formula & space group & case & method & remark & result & experiment \\
\hline
NaAsSeTe & P3m1 & - & mBJ & doubtful & hole eff. mass (directional harmonic avg.) 0.213 m_0 & - \\
TiTaSi2 & P-6m2 & - & PET-OMAD-S (machine-learned potential) & - & bulk elastic modulus 162 GPa & - \\
chalcopyrite InAgSe₂ & - & (001) in-plane biaxial strain of -2% & PET-OMat-S (machine-learned potential) & - & volume 28.6 A^3/atom & unstrained InAgSe2 (I-42d): volume 27.00 Å³/atom (diffraction) \\
ScAl7N8 & Cm & +3% shear strain between [100] and [001] & DFT (LDA) & - & theoretical Eg 4.02 eV & - \\
Sr2ZnWO6 & Fm-3m & at 2 GPa & PET-OMat-S (machine-learned potential) & without LO-TO splitting & highest phonon wavenumber at q = 0 (without LO–TO splitting) 843 cm^-1 & Sr2ZnWO6 (P21/c) at ambient pressure: highest zone-centre phonon 855 cm⁻¹ (powder, Raman) \\
ZrSi₂O₆ & C222 & (001) in-plane biaxial strain of +3.6% & DFT-r2SCAN & - & longest Zr bond length in the first coordination shell 1.963 Å; lattice strain perpendicular to the (001) planes -4.851 % & - \\
intermetallic Ni₃Cu & R-3m & - & DFT-PBE & - & E_f 0.01 eV per atom & - \\
AlScB₂N₄ & P1 & ordering with P1 symmetry, 67% of pairs unlike & optB86b-vdW & - & conduction-band effective mass 0.98 m_0 & - \\
WSSe & - & two-dimensional structure, in-plane strain: -2%, biaxial & PBE+SOC & doubtful & EA 3.36 eV & - \\
Na2LiInP2 & P-4m2 & - & PW91 & - & volume 21.0 A^3/atom & - \\
NaPbI3 & Pm-3m & - & MACE-MPA-0+D3(BJ) (machine-learned potential) & - & volume 50.5 A^3/atom & - \\
ordered Ta₀.₈Nb₀.₂C & I4/mmm & [001], [110] shear strain component = +2.4% & PET-OMat-S (machine-learned potential) & - & strain energy per atom 2.711 meV per atom; shear stress σs 3.275 GPa & - \\
intermetallic Ru₃Pt & Imm2 & (001) in-plane biaxial strain of +2.25% & DFT-PBE & - & volume 14.7 A^3/atom & - \\
BiAsSeTe₂ & R3m & - & PET-MAD-S 1.6+D3(BJ) (machine-learned potential) & - & E_f -0.19 eV per atom & - \\
rock-salt InN & Fm-3m & (001) in-plane biaxial strain of +0.8% & GFN1-xTB (tight binding) & - & lowest zone-centre optic mode frequency (negative when imaginary) 240.2 cm^-1 & - \\
Cu3TaAs2I2 & Imm2 & - & DFT-PBEsol & - & density of states within about 0.4 eV of the Fermi energy 0.464 states/eV per atom; relative energy E_rel (reference: Cmm2 ordering) 184.6 meV per atom & - \\
titanium niobium vanadium nitride Ti₂Nb₃VN₆ & P3m1 & (0001) in-plane biaxial strain of +1% & PET-OMat-S (machine-learned potential) & - & volume 10.2 A^3/atom & - \\
BiSbTe3 & - & sheet & HSE06@PBE & - & theoretical direct band gap 1.399 eV & - \\
CrPSe₄ & - & two-dimensional structure, in-plane strain: +1.2%, biaxial & DFT-PBEsol & - & highest spin magnetic moment among all atomic sites 2.679 μ_B; strain energy per atom 1.952 meV per atom; average in-plane stress σ2D (+ tensile, − compressive) 0.766 N/m & - \\
intermetallic RbAu & Pm-3m & (001) in-plane biaxial strain of -3% & MACE-MPA-0 (machine-learned potential) & - & strain energy per atom 4.916 meV per atom; average in-plane normal stress (+ tensile, − compressive) -0.752 GPa & - \\
Sr2ZrPbO6 & P4mm & - & r2SCAN+rVV10 & - & conduction-band effective mass 0.25 m_0 & - \\
titanium platinum nickel silicide TiPtNi₂Si₄ & Pm & uniaxial [001] strain of +1.5% & DFT (LDA) & - & density of states within about 0.2 eV of the Fermi energy 0.497 states/eV per atom & - \\
GePb3C6 & R3m & - & DFT (LDA) & - & E_f 1.15 eV per atom & - \\
Ga₄NAs₂Sb & Pmm2 & - & DFT-r2SCAN & - & volumetric mass density 5.638 g/cm³; average nearest-neighbor distance 2.337 Å; lattice constant a 3.894 Å; cell parameter along the b axis 3.912 Å; c lattice constant 10.91 Å; average distance from the Ga site to its first coordination shell 2.357 Å & - \\
intermetallic MnRh₆Co & P-6m2 & - & MACE-MPA-0 (machine-learned potential) & - & bulk elastic modulus 214 GPa & - \\
Ca₂SiCO₆ & R32 & (0001) in-plane biaxial strain of -1.2% & DFT-PBE & - & lattice constant a 5.201 Å; c lattice constant 17.21 Å; volumetric mass density 2.671 g/cm³; average nearest-neighbor distance 1.619 Å; smallest first-neighbour distance of carbon 1.304 Å; longest C bond length in the first coordination shell 1.304 Å & - \\
Sn₃TiS₇Se & P3m1 & - & PBE+D3(BJ) & doubtful: the gap is so narrow that the bands may be crossed or inverted & theoretical Eg 0.11 eV & - \\
α-NaOH & Cmcm & at 6 GPa & DFT-PBE & - & longest O bond length in the first coordination shell 0.973 Å; volume change -18.53 % & - \\
GaB₃N₂As₂ & R3m & - & DFT (LDA) & - & density of states within about 0.2 eV of the Fermi energy 0.021 states/eV per atom & - \\
fcc Ni & - & ferromagnetic (111) planes stacked antiferromagnetically & DFT-PBEsol & - & volumetric mass density 9.440 g/cm³; average nearest-neighbor distance 2.444 Å & Ni (Fm-3m): density 8.9 g/cm³ (fibre) \\
Cd₂SnSe₂Te & P3m1 & - & DFT-PBEsol & - & volume 25.1 A^3/atom & - \\
MoSnS4 & P-6m2 & - & rVV10 & doubtful: the gap is so narrow that the bands may be crossed or inverted & theoretical Eg 0.02 eV & - \\